Calculated properties

* Cu₂NiW (space group I4/mmm, tetragonal): LDA cell volume per atom 11.8 Å3/atom
* tetragonal S₂Si (space group I4̄2d, tetragonal): MACE-MPA-0 (machine-learned potential) cell volume per atom 23.2 Å3/atom [experiment: volume 21.34 Å³/atom (diffraction)]
* ScSi₂Y (space group Amm2, orthorhombic): r2SCAN+SOC cell volume per atom 20.0 Å3/atom
* Al₃AsInSb₃ (space group P3m1, trigonal): LDA cell volume per atom 28.1 Å3/atom